DFT results

monoclinic ordered In₀.₆Ga₀.₄P₀.₆As₀.₄ in Cm, neutral As-on-In antisite defect (As_In) (next to 1 As and 3 P), vs. pure elements, 30 atoms/cell by GGA-PBEsol (remark: doubtful: it includes the strain energy of another functional's geometry) -> formation energy 1.75 eV
SnWS3Se in P3m1, Br substituting for Se, 1 in 4 by DFT-LDA -> calculated gap between filled and empty levels 0.000 eV
GaAlSbAs in R3m, (11-20) surface, 8.3 Å film by WC (remark: doubtful: it includes the strain energy of another functional's geometry) -> surface energy 0.61 J/m²
tetragonal BiCuSeO in P4/nmm by GLLB-SC -> calculated band gap 1.61 eV [lab value: band gap 0.8 eV (ZrSiCuAs type, approximate)]
ScBi2SbTe6 in Cm, neutral Bi interstitial, 30-atom cell, from the pure elements by GGA-PBE (remark: doubtful: it includes the strain energy of another functional's geometry) -> formation energy 2.38 eV
α-V2O5 in Pmmn, neutral V vacancy, 28-atom cell by PBE+D3(BJ) -> mean outward shift of the defect site's first shell of neighbours -0.012 Å, largest shift of a host atom 0.963 Å
B1 ZrN by AM05 -> density of states within about 0.4 eV of the Fermi level 0.318 states/eV per atom
orthorhombic TiNbO₄(010) surface in Cmmm, 6.8 Å thick film by GGA-PBE -> density of states within about 0.2 eV of the Fermi level 0.705 states/eV per atom
In2Bi in P-6m2, (11-20) surface, 10.9 Å film by GGA-PBEsol -> density of states within about 0.2 eV of the Fermi level 0.476 states/eV per atom
rhombohedral ordered In₀.₄Ga₀.₂Al₀.₄P(112̄0) surface in R3m, 4.0 Å thick film by r2SCAN0+D4 -> calculated smallest direct gap 3.736 eV
β-WB in Cmcm, neutral C interstitial, 28-atom cell by GGA-PBEsol -> largest shift of a host atom 0.534 Å
Pt2STe in R3m, sheet, 1 layer by GGA-PBE (remark: doubtful: it includes the strain energy of another functional's geometry) -> formation energy -0.23 eV per atom
L21 TiFe₂Sn(110) surface, 8.4 Å thick film by r2SCAN meta-GGA (remark: doubtful) -> calculated band gap 0.00 eV
monoclinic ZnPS₃ in C2/m, 2D slab, 2L by r2SCAN+D3(BJ) -> mean electron effective mass 0.28 electron masses
anatase-type SnO₂ by GGA-PBEsol -> volume 13.8 Å³ per atom [lab value: SnO2 (P42/mnm): volume 11.91 Å³/atom (diffraction)]
tetragonal SnPbO₂ in P4/nmm, 2D slab, 4L by HSE06@PBE -> calculated smallest direct gap 2.424 eV
Ta2Ti2P3N in I4/mmm by DFT-LDA (remark: doubtful: the cell and its end members may not have kept one structure) -> energy of mixing from TaTiN2 and TaTiP2 in the P4/mmm structure 205.3 meV/atom
calcite-type scandium orthoborate, substitutional zinc on the boron site, substituted fraction x = 1/8 by GGA-PBE -> lattice constant a 4.866 Å, lattice constant c 15.47 Å, mean distance from the doped site to its 3 nearest neighbours 1.834 Å, change in volume per atom 2.683 %
rhombohedral ordered Sn₀.₅Ge₀.₅Se₀.₅Te₀.₅(112̄0) surface in R3m, 6.4 Å thick film by HSE06 hybrid DFT -> calculated smallest direct gap 1.318 eV
2H-WS₂ in P6₃/mmc, 2D slab, 1-layer slab by r2SCAN+rVV10 -> ionization potential 5.92 eV [lab value: WS2 (R3m): ionisation energy 5.74 eV (film, 1 layer)]
tetragonal KAlF₄ in I4̄m2 by PBEsol+D3(BJ) -> calculated widest gap near the Fermi level 6.332 eV, calculated gap between filled and empty levels 6.332 eV
Bi₄Sb₂Te₉, 2D slab by r2SCAN meta-GGA -> ionization potential 5.35 eV
orthorhombic ScPb₂TaO₆ in Amm2, Bi on the Pb site (Bi_Pb), 1 out of 6 by PET-OMAD-S (machine-learned potential) -> substitution energy 0.87 eV
orthorhombic Ta₂NbN₃(010) surface in Ima2, 8.9 Å thick film by DFT-LDA -> density of states within about 0.2 eV of the Fermi level 0.539 states/eV per atom
cubic YAl₂ in Fd3̄m, neutral O in an interstitial position (Oᵢ), in the yttrium-rich limit, using a cell of 48 atoms by r2SCAN meta-GGA -> formation energy -3.79 eV
HfO2 in P42/nmc, (100) surface, 8.8 Å film by HSE06@PBE -> ionization potential 6.22 eV
Y2ScInN4 in I-4m2 by r2SCAN meta-GGA -> lowest optical phonon at the zone centre (negative if imaginary) 55.10 cm⁻¹
trigonal Re₂Cr in P3̄m1 by GGA-PBE -> density of states within about 0.2 eV of the Fermi level 1.105 states/eV per atom
zinc-blende GaSb in F-43m, (110) surface, 4.3 Å film by SCAN -> electron affinity 3.94 eV [lab value: electron affinity 4.06 eV (single crystal, (110) face, photoelectric threshold minus gap)]
orthorhombic Hf₂Zr₄TiNbO₁₆ in Imm2 by MACE-MPA-0 (machine-learned potential) -> volume 12.7 Å³ per atom
cubic ordered BaHf₀.₅Zr₀.₅O₃ in Fm3̄m, vanadium on the Zr site, 25% V doping by GGA-PBE -> lattice constant a 8.371 Å, mean distance from the doped site to its 6 nearest neighbours 2.025 Å, change in volume per atom -1.787 %
orthorhombic BaZn₂As₂(010) surface in Pnma, 8.4 Å thick film by DFT-LDA -> surface energy 0.75 J/m²